DFT results

Task: estimate the WC result for MgPdGa (space group P-62m).
Answer: calculated E_gap 0.00 eV

Task: estimate the HISS result for a sheet of InSbSe3 (space group Cmc21) (1 layer).
Answer: calculated E_gap 1.06 eV
Measurements on bulk InSbSe3 (Pnma) find a band gap of 0.92 eV (optical measurement).

Task: estimate the HSE06+D3(BJ) result for ZrTa2MoS8 (space group Pmm2).
Answer: calculated E_gap 0.00 eV

Task: estimate the HSE06 result for a trigonal As2In3P(10-10) slab (space group P-3m1, No. 164) (10.2-Å-thick slab).
Answer: calculated E_gap 0.00 eV
When bulk As2In3P (alloy, F-43m) is measured, the band gap is 0.7 eV (0 K, transmission edge and photoluminescence).

Task: estimate the r²SCAN result for zircon-type DyO4V.
Answer: calculated E_gap 0.69 eV
Measurements on it find a band gap of 3.65 eV (powder, diffuse reflectance).

Q: What does PBEsol give for a tetragonal Fe2MnNi(100) slab (space group I4/mmm, No. 139) (6.9-Å-thick slab) (remark: doubtful)?
A: The calculated E_gap is 0.00 eV.

Task: estimate the rev-vdW-DF2 result for a monoclinic AgBaBiS3(100) slab (space group P21/m, No. 11) (8.2-Å-thick slab).
Answer: calculated E_gap 0.18 eV

Task: estimate the optPBE-vdW result for Ta3W2Mo (space group P3m1).
Answer: calculated E_gap 0.00 eV

Q: What does HSE12s give for NaSnF2Br (space group P21/m)?
A: The calculated E_gap is 4.10 eV.

Task: estimate the r²SCAN result for monoclinic CsF2H (space group C2/m, No. 12).
Answer: calculated E_gap 6.84 eV

Q: What does HSE06 give for orthorhombic GaHfIr2 (space group Fmmm, No. 69)?
A: The calculated E_gap is 0.00 eV.

Q: What does LDA give for a cubic FeIrTi2(110) slab (space group Fm-3m, No. 225) (4.3-Å-thick slab)?
A: The calculated E_gap is 0.00 eV.

Q: What does r²SCAN give for a trigonal HfNi3Zn2(10-10) slab (space group P-3m1, No. 164) (7.2-Å-thick slab)?
A: The calculated E_gap is 0.00 eV.

Task: estimate the r²SCAN result for the (100) surface of Ta2Si (space group Pnma) (13.4 Å film).
Answer: calculated E_gap 0.00 eV
Experimentally, bulk Ta2Si (I4/mcm) has a band gap of 0 eV (metallic, no gap).

Q: What does HSE12 give for orthorhombic PdRu3Si3Zr2 (space group Amm2, No. 38)?
A: The calculated E_gap is 0.00 eV.

Q: What does HSE06 give for the (100) surface of ScSnTe (space group P4/nmm) (10.1 Å film)?
A: The calculated E_gap is 0.00 eV.